[G0W0 with the Bethe-Salpeter equation (from r2SCAN)] Zn2SbBF4 (P2_12_12_1) (remark: estimated for the indirect exciton, with the direct one at 3.91 eV): calculated optical gap E_opt from G_0W_0 plus the Bethe-Salpeter equation = 3.77 eV
[DFT (r2SCAN)] SnF2 (stannous fluoride) (Ama2): average volume per atom = 18.1 Å³/atom [measured: SnF2 (P212121): volume = 18.11 Å³/atom (diffraction)]
[DFT (r2SCAN)] AgHg2Te2I (Cm): density = 6.88 g/cm³, signed distance to the hull of all other phases (positive above) = 16 meV atom⁻¹, cohesive energy Ec = 1.83 eV atom⁻¹
[r2SCANh] K2YScO4 (C2/m): calculated smallest direct gap = 5.22 eV, density = 3.88 g/cm³
[DFT (r2SCAN)] Sr2Cu2Ga (R-3m): average volume per atom = 28.0 Å³/atom
[anisotropic Eliashberg theory in PBEsol] HfHgBi (P4/nmm): Tc (aniso. Eliashberg) = 0.0 K
[DFT (r2SCAN)] Zn2(AsO3)(OH) (P1): magnetic moment per atom = 0.00 μ_B/atom
[r2SCAN+rVV10] ZrCl (zirconium monochloride) (R-3m): density = 4.66 g/cm³, signed distance to the hull of all other phases (positive above) = -57 meV atom⁻¹, cohesive energy Ec = 5.23 eV atom⁻¹, total DOS at the Fermi energy = 0.23 per eV per atom
[DFT (r2SCAN)] ThCuSi (P-6m2): maximum local magnetic moment = 0.17 μ_B, saturation magnetic polarisation Js = 0.11 T, absolute spin polarisation at the Fermi level = 34 %, lowest energy among non-FM spin configurations, referenced to FM = 24 meV per magnetic atom
[DFT (r2SCAN)] BiTaO4 (P2/c): mh* along the heaviest direction = 2.41 m₀, VB1–VB2 splitting at the VBM = 0.98 eV, minimum energy separation to the next conduction band for states near the CBM = 0.34 eV, closest approach in energy of the top valence band to the next lower band around the VBM = 0.73 eV
[r2SCAN, of the electrons alone, at long wavelengths] Cs5Pb3F11 (Ima2): real part of the refractive index = 1.602, optical anisotropy Δn = 0.026
[r2SCAN+rVV10] ScMoO4 (P-1): magnetic moment per atom = 0.00 μ_B/atom